At the HSE06 hybrid DFT level, tetragonal MgCu2SiS4 (space group I-42m) shows a calculated widest gap near the Fermi level of 2.986 eV and a calculated gap between filled and empty levels of 2.986 eV. Experimentally, MgCu2SiS4 (Pmn21) has a band gap of 3.2 eV (powder, UV/Vis/NIR diffuse reflectance).

According to DD-r²SCANH, Zn replacing Al in trigonal AlSnO3 (space group P-31m) (1/6 substitution) has a calculated widest gap near the Fermi level of 3.317 eV, a calculated gap between filled and empty levels of 0.000 eV, a net spin moment of the cell of 1 μB and a largest spin moment on one atom of 0.108 μB.

According to MACE-MPA-0 (machine-learned potential), orthorhombic HfTiNiSi2 (space group Pmc2_1) has a volume of 14.7 Å³/atom.

According to HSEsol, tetragonal Pd8Al7Ga (space group I4/mmm) (two solute atoms near each other) has a density of states within about 0.4 eV of the Fermi level of 0.283 states/eV per atom.

According to SOGGA11, Sn replacing Zn in monoclinic Mg5Ag5Zn2 (space group C2/m) (1/6 substitution) has a substitution energy of -0.51 eV.

At the HSE06 hybrid DFT level, trigonal NiCu2Zn3 (space group P-3m1) shows a density of states within about 0.4 eV of the Fermi level of 0.263 states/eV per atom.

At the r2SCAN meta-GGA level, a neutral Si vacancy (next to 2 Ge and 2 Si) in SnGeSi4 (space group I-4m2) (30-atom cell, from the pure elements) shows a defect formation energy of 3.47 eV.

At the DFT (PBEsol) level, tetragonal YNpSb2 (space group P4/mmm) shows a density of states within about 0.2 eV of the Fermi level of 2.304 states/eV per atom, a mean Fermi velocity of 0.867 10⁵ m/s, a spin polarisation near the Fermi level of 93.73 %, a shear modulus (Hill average) of 31.95 GPa, a Young's modulus (Hill average) of 82.63 GPa and an elastic constant C11 of 105.2 GPa.

According to optB86b-vdW, Zr replacing Hf (6-fold site) in monoclinic Hf10VSnSb4 (space group C2) (1/20 substitution) (remark: doubtful: it includes the strain energy of another functional's geometry) has a substitution energy of -0.29 eV.

According to BEEF-vdW, Cu replacing Pd in tetragonal Pd4NiAlP (space group P4/mmm) (1/16 substitution) has a density of states within about 0.4 eV of the Fermi level of 0.289 states/eV per atom.

According to DFT (PBEsol), a (010)-oriented surface of orthorhombic Zr3MoRu2Si3 (space group Amm2) (film thickness 11.8 Å) has a density of states within about 0.2 eV of the Fermi level of 0.641 states/eV per atom.

According to DFT (PBEsol), a neutral Pt-on-Si antisite (3-fold site) in monoclinic YPtSi2 (space group P2_1/m) (relative to the pure elements, supercell of 32 atoms) has a defect formation energy of -0.53 eV.

At the DFT (PBEsol) level, a (001)-oriented surface of monoclinic FePt3Ga (space group C2/c) (film thickness 8.7 Å) shows a density of states within about 0.2 eV of the Fermi level of 0.654 states/eV per atom, a spin polarisation near the Fermi level of -29.94 % and a largest spin moment on one atom of 3.193 μB.

At the r2SCAN meta-GGA level, Sc17TiC12 (space group C2) shows a density of states within about 0.4 eV of the Fermi level of 0.622 states/eV per atom.

At the r²SCAN+D3(BJ) level, a 2D sheet of monoclinic Nb2MoSe6 (space group C2/m) (2 ML) shows a cleavage energy of 0.47 J/m2.

At the PET-OMAD-S (machine-learned potential) level, a (001)-oriented surface of orthorhombic yttrium sesquitelluride (space group Fddd) (film thickness 6.4 Å) shows a surface energy of 0.46 J/m2.